DFT results

Task: estimate the DFT-r2SCAN result for alpha-tellurium(IV) oxide [P41212, no. 92] (remark: without LO-TO splitting).
Answer: highest optical phonon frequency at Γ 779 cm^-1
In experiments on TeO2 (P41212), the highest zone-centre phonon is 786 cm⁻¹ (single crystal, 85 K, Raman scattering).

Task: estimate the DFT-HSE06 result for CsMoNbO6 [Ima2, no. 46] (remark: without LO-TO splitting).
Answer: highest optical phonon frequency at Γ 985 cm^-1

Q: What does DFT-r2SCAN give for O10Si3SrY2 [P4/mmm, no. 123] (remark: without LO-TO splitting)?
A: The highest optical phonon frequency at Γ is 1046 cm^-1.

Task: estimate the DFT-PBEsol result for ordered Rb0.5Na0.5TaO3 [Pmm2, no. 25] (remark: without LO-TO splitting).
Answer: highest optical phonon frequency at Γ 884 cm^-1